Formula & Space group & Case & Theory & Enthalpy of formation [eV atom⁻¹] & experiment \\
\hline
Zr$_{4}$Cu$_{2}$In$_{5}$ & I4/mmm, No. 139 & - & DFT (r2SCAN) & -0.25 & - \\
Ga4SiO8 & C2/m & - & hybrid DFT (HSE06) & -2.12 & - \\
Ni$_{12}$Pt$_{3}$Al & P4/mmm, No. 123 & - & DFT (r2SCAN) & -0.16 & - \\
τ4-FeAl$_{3}$Si$_{2}$ & Pbcn, No. 60 & - & DFT (r2SCAN) & -0.15 & - \\
HgGeSe & P2$_{1}$/m, No. 11 & - & r²SCAN+rVV10 & -0.10 & - \\
La3Bi2Te & C2/c & no spin & r²SCAN+rVV10 & -1.51 & - \\
Bi$_{5}$Fe$_{2}$O$_{12}$ & C2/m, No. 12 & - & DFT (r2SCAN) & -1.27 & - \\
Ta2CuGa3 & P63/mmc & - & DFT (r2SCAN) & -0.28 & - \\
CaZn$_{5}$ & P6/mmm, No. 191 & - & DFT (r2SCAN) & -0.27 & formation enthalpy = -138.1 kJ/mol (ξ) \\
Ba(N$_{3}$)Cl & P2$_{1}$/m, No. 11 & - & r²SCANh & -1.06 & - \\
Bi2WO6 & Aea2 & - & r²SCAN+rVV10 & -1.90 & Bi2WO6 (Pca21): formation enthalpy = -1441 kJ/mol (oxide-melt solution calorimetry) \\
Y$_{3}$Ru$_{2}$Cu & P4/mmm, No. 123 & - & DFT (r2SCAN) & -0.32 & - \\
high-temperature clinoenstatite (MgSiO$_{3}$) & - & - & DFT (r2SCAN) & -3.06 & MgSiO3 (enstatite, Pbca): formation enthalpy = -1549 kJ/mol, or -3.2109 eV/atom (298 K) \\
forsterite (Mg2SiO4) & Pnma & - & DFT (r2SCAN) & -3.09 & formation enthalpy = -2178 kJ/mol (forsterite, 298 K) \\
K2NiF4-type Ca$_{2}$SiO$_{4}$ & - & - & DFT (r2SCAN) & -3.17 & Ca2SiO4 (larnite, P21/c): formation enthalpy = -2307 kJ/mol, or -3.4158 eV/atom (298 K) \\
MgB$_{2}$O$_{4}$ & C2/c, No. 15 & - & DFT (r2SCAN) & -2.73 & - \\
CsAg$_{3}$Te$_{3}$ & C2/m, No. 12 & - & DFT (r2SCAN) & -0.40 & - \\
MgPb$_{2}$ & P6$_{3}$/mmc, No. 194 & - & rev-vdW-DF2 & 0.00 & - \\
Bi4Se3S3 & R3m & - & HSE06+D3 & -0.41 & - \\
AlSiP & R3m, No. 160 & - & hybrid DFT (HSE06) & -0.43 & - \\
CuGaGeS$_{4}$ & I$\bar{4}$, No. 82 & - & DFT (r2SCAN) & -0.56 & - \\
Ca$_{3}$Ga$_{2}$P$_{4}$ & C2/c, No. 15 & - & r²SCAN+rVV10 & -1.05 & - \\
LaMg$_{11}$Rh & C2/m, No. 12 & - & DFT (r2SCAN) & -0.15 & - \\
hexagonal In4RhNiLu3 & P-6 & - & r²SCAN+rVV10 & -0.64 & - \\
Ba$_{4}$SnSb & I4mm, No. 107 & - & r²SCAN+rVV10 & -0.88 & - \\
TlSb & P63mc & - & DFT (r2SCAN) & 0.10 & - \\
Sr$_{2}$Ag$_{5}$ScS$_{6}$ & C2/m, No. 12 & - & DFT (r2SCAN) & -1.15 & - \\
NbNiGe$_{2}$ & P4/nmm, No. 129 & - & DFT (r2SCAN) & -0.37 & - \\
Cu2HgSiTe2Se2 & Fmm2 & - & r²SCANh & -0.29 & - \\
Ca3Cu2O5 & Immm & - & DFT (r2SCAN) & -2.25 & - \\
Co$_{5}$SiB$_{2}$ & I4/mcm, No. 140 & - & DFT (r2SCAN) & -0.25 & - \\
Rb$_{2}$TeS & Pnma, No. 62 & - & DFT (r2SCAN) & -1.06 & - \\